First-principles data

formula  space group  case  theory  remark  result  lab value
LiNbO3-type LiTaO3  -  +1.5% biaxial strain in the (0001) plane  HSE06  -  calculated minimum direct energy gap 5.289 eV  unstrained LiTaO3 (R3c): smallest direct gap 4.9 eV (298 K)
tetragonal Zn2Al  I4/mmm  -  SevenNet-0 (machine-learned potential)  doubtful: it relaxed to a cell whose proportions differ from the given one's by over 8%  wavenumber of the lowest-lying optical phonon at the Brillouin zone centre (negative if imaginary) 101.0 cm^-1  -
tetragonal BaAg2Si2  I4/mmm  -  HSE06  without LO-TO splitting  top zone-centre optical mode 377 cm^-1  -
theta-Al2O3  -  +1.6% uniaxial strain along [100]  r2SCAN  -  volume 9.4 Å^3/atom  unstrained Al2O3 (C2/m): volume 9.37 Å³/atom (diffraction)